First-principles data

AgIn4AlSe8 (space group P-42m) by HISS → theoretical largest gap near EF 1.702 eV, theoretical HOMO-LUMO gap 1.702 eV
Ge-III, Ta_Ge (site 2 of 2), 2.08% Ta by vdW-DF2 → theoretical largest gap near EF 0.253 eV, theoretical HOMO-LUMO gap 0.000 eV
K2N2O5 (space group P1) by B3PW91 → theoretical largest gap near EF 4.537 eV, theoretical HOMO-LUMO gap 4.537 eV
ilmenite-type LiNbO3, Na_Nb, 1 in 8 by DFT-HSE06 → theoretical largest gap near EF 2.334 eV, theoretical HOMO-LUMO gap 0.000 eV, M_tot per cell 4 Bohr magnetons, highest spin moment of any atom 0.890 Bohr magnetons; vs lab value: undoped LiNbO3 (R3c): band gap = 4.0 eV (approximate value)
K3ReH6 (space group Fm-3m) by DFT-HSE06 (remark: doubtful) → theoretical largest gap near EF 1.475 eV
CdSnZnO3 (space group P21/m) by r2SCAN+D3(BJ) → theoretical largest gap near EF 1.031 eV, theoretical HOMO-LUMO gap 1.031 eV
BaPbCl4 (space group P4/mmm), neutral Ba-on-Pb antisite, 24-atom cell by DFT-PBEsol → theoretical largest gap near EF 3.613 eV, theoretical HOMO-LUMO gap 3.613 eV
GeO2 (space group Ama2), Bi_Ge, 1 in 12 by HISS → theoretical largest gap near EF 2.653 eV, theoretical HOMO-LUMO gap 2.239 eV, M_tot per cell 1 Bohr magnetons, highest spin moment of any atom 0.302 Bohr magnetons; vs lab value: undoped GeO2 (rutile, P42/mnm): band gap = 4.68 eV (10 K, optical absorption)
ZrGeO4 (space group I4_1/a), Rh_Zr, 1 in 8 by SCAN+rVV10 → theoretical largest gap near EF 1.402 eV, theoretical HOMO-LUMO gap 0.513 eV
In3Ga3As2Sb4 (space group Pmm2), Al_Ga (site 1 of 3), 1 in 6 by DFT-HSE06 → theoretical largest gap near EF 0.385 eV, theoretical HOMO-LUMO gap 0.385 eV
YGaI4 (space group C2/m), neutral Y-on-Ga antisite, 36-atom cell by rVV10 (remark: doubtful) → theoretical largest gap near EF 1.546 eV
MgLa2MnO6 (space group R-3), Cu_Mg, 1 in 4 by SOGGA → theoretical largest gap near EF 0.844 eV, theoretical HOMO-LUMO gap 0.000 eV
SnPt2S2Se4 (space group C2/m), neutral Sn-on-Pt antisite, 27-atom cell by sX-LDA → theoretical largest gap near EF 0.674 eV, theoretical HOMO-LUMO gap 0.674 eV
ordered MoSe1.5Te0.5, V_Te⁰ in a sheet, 36-atom cell by DFT-HSE06 → theoretical largest gap near EF 1.495 eV, theoretical HOMO-LUMO gap 1.495 eV
hexagonal K3Bi (space group P6_3/mmc), As_Bi, 1 in 6 by CAM-B3LYP → theoretical largest gap near EF 2.650 eV, theoretical HOMO-LUMO gap 2.650 eV
FeZrBr6 (space group C2/m), S_Br (site 2 of 2), 1 in 24 by DFT (LDA) (remark: doubtful) → theoretical largest gap near EF 0.219 eV
Na2MnSnSe4 (space group I-4) by DFT-HSE06 → theoretical largest gap near EF 2.346 eV, theoretical HOMO-LUMO gap 2.346 eV, highest spin moment of any atom 4.498 Bohr magnetons
Hf2Se3Te (space group P2/m) by B3LYP → theoretical largest gap near EF 0.379 eV, theoretical HOMO-LUMO gap 0.379 eV
AlAs, Bi_As, 3.7% Bi by DFT-HSE06 → theoretical largest gap near EF 1.930 eV, theoretical HOMO-LUMO gap 1.930 eV; vs lab value: undoped AlAs (F-43m): band gap = 2.15 eV (300 K)
rutile SnO2 by DFT-HSE06 → theoretical largest gap near EF 2.797 eV, theoretical HOMO-LUMO gap 2.797 eV; vs lab value: band gap = 3.6 eV (rutile, direct, low temperature)
InGaSe2 (space group Pmn21) by PBEsol+D3(BJ) (remark: doubtful) → theoretical largest gap near EF 0.217 eV, theoretical HOMO-LUMO gap 0.217 eV
Sr3IrO6 (space group R-3) by DFT-HSE06 (remark: not the ground state) → theoretical largest gap near EF 1.980 eV
Cd5Zn3Se6Te2 (space group R3m), V_Se⁰ (site 6 of 6), 48-atom cell by HSEsol → theoretical largest gap near EF 0.489 eV, theoretical HOMO-LUMO gap 0.489 eV
BaYF5 (space group P4/mmm), Gd_Y, 1 in 4 by DFT-r2SCAN → theoretical largest gap near EF 5.610 eV, theoretical HOMO-LUMO gap 5.610 eV